PBE+U predicts that orthorhombic Ni$_6$Cs$_2$O$_7$ in Pnnm, no. 58 has a volume of 13.8 Å³ per atom. r2SCAN meta-GGA predicts that hexagonal scandium monotelluride in P6$_3$/mmc, no. 194 (-1.5% uniaxial deformation along [11-20]) has a density of states within about 0.2 eV of the Fermi level of 0.559 states/eV per atom, an energy relative to the unstrained cell of 1.181 meV/atom and a uniaxial stress, positive in tension of -0.985 GPa. r2SCAN meta-GGA gives Hf2Ti3VN6 in Cm (+1.5% uniaxial strain along [001]) a volume of 10.3 Å³ per atom. GW (G0W0 from PBE) gives monoclinic Sn$_2$GeSiO$_8$ in Pm, no. 6 a computed smallest direct gap of 2.820 eV. Experimentally, ZrAl3 (I4/mmm) has a = 4.014, c = 17.32 Å (tetragonal) and a density of 4.1 g/cm³ (tetragonal). r2SCAN meta-GGA predicts that D023 ZrAl3 in I4/mmm has a lattice constant a of 3.998 Å, a lattice constant c of 17.22 Å, a density of 4.156 g/cm³, a mean distance to the nearest neighbour of 2.828 Å, a shortest distance from Zr to its first shell of neighbours of 2.829 Å and a longest distance from Zr to its first shell of neighbours of 3.016 Å. DFT (PBE) predicts that orthorhombic Pt$_2$GeSi in Pmm2, no. 25 (at the lattice parameters of Ni$_2$GeSi) has a density of states within about 0.2 eV of the Fermi level of 0.382 states/eV per atom and a mean Fermi velocity of 6.906 10⁵ m/s. In experiments on AuSe (P63/mmc), the volume is 19.81 Å³/atom (diffraction). PBE+D3(BJ) predicts that hexagonal gold monoselenide in P6$_3$/mmc, no. 194 has a volume of 20.9 Å³ per atom. HSE06@PBE predicts that orthorhombic MgCaAsI in Pmm2, no. 25 (+3% isotropic strain within the (001) plane) has a computed smallest direct gap of 2.062 eV. DFT-LDA gives tetragonal CdPtSeTe in P4/mmm, no. 123 (remark: doubtful: it includes the strain energy of another functional's geometry) a formation energy of -0.17 eV per atom. DFT-LDA gives hexagonal CuNi in P-6m2, no. 187 (remark: doubtful: it includes the strain energy of another functional's geometry) an energy relative to the CuPt type structure of 16.92 meV/atom. vdW-DF2 gives MgLa2TiO6 in P21/c (at 3 GPa) (remark: doubtful) a hole mass (harmonic mean over directions) of 1.216 m_e. rev-vdW-DF2 predicts that AsI3 in R-3 (-0.8% uniaxial strain along [1-100]) has an energy relative to the unstrained cell of 0.262 meV/atom and a uniaxial stress, positive in tension of -0.257 GPa. DFT (PBE) gives trigonal Si$_4$Ge$_2$CSn in P3m1, no. 156 (P3m1 ordering, 8% unlike pairs) a volume of 20.2 Å³ per atom. PBE+D3(BJ) predicts that β-triniobium octabromide (-1% isotropic strain within the (0001) plane) has a strain normal to the (0001) plane of 0.519 %. PET-OMat-S (machine-learned potential) predicts that trigonal Ga$_2$BiN$_3$ in P3m1, no. 156 has a formation energy of 0.02 eV per atom. HSE06 hybrid DFT predicts that MnMg2S3 in I-4m2 has a largest spin moment on one atom of 4.172 μB. r2SCAN meta-GGA gives tetragonal yttrium niobate in P-4m2, no. 115 a hole mass (harmonic mean over directions) of 1.411 m_e. PET-OMat-S+D3(BJ) (machine-learned potential) predicts that trigonal Mo$_2$SSe$_3$ in P-3m1, no. 164 (P-3m1 ordering, 20% unlike pairs) has a volume of 19.1 Å³ per atom. DFT (PBEsol) predicts that tetragonal Zr$_3$HfO$_8$ in P-4m2, no. 115 (sheared by +5.4% between the [110] and [001] axes) has an energy relative to the unstrained cell of 3.250 meV/atom and a shear stress of 1.786 GPa. SevenNet-l3i5 (machine-learned potential) predicts that rhombohedral LiNa$_4$F$_5$ in R-3m, no. 166 (+1% uniaxial deformation along [0001]) has a volume of 12.1 Å³ per atom. r2SCAN meta-GGA predicts that monoclinic Ta$_3$HfC$_4$ in C2/m, no. 12 (-1% isotropic strain within the (100) plane) has a longest distance from Ta to its first shell of neighbours of 2.241 Å and a strain normal to the (100) plane of 0.637 %. SevenNet-l3i5 (machine-learned potential) predicts that rhombohedral RuBiO$_3$ in R3m, no. 160 has a shear modulus (Hill average) of 27.20 GPa, a Young's modulus (Hill average) of 75.33 GPa, an elastic constant C11 of 169.3 GPa, an elastic constant C12 of 122.4 GPa, an elastic constant C13 of 92.53 GPa and an elastic constant C33 of 101.8 GPa. PET-OMat-S (machine-learned potential) gives rhombohedral MnNi in R-3m, no. 166 a formation energy of 0.06 eV per atom. Experimentally, NiO (Fm-3m) has a volume of 9.11 Å³/atom (diffraction). DFT-LDA predicts that tetragonal nickel oxide in P4/nmm, no. 129 has a volume of 9.4 Å³ per atom.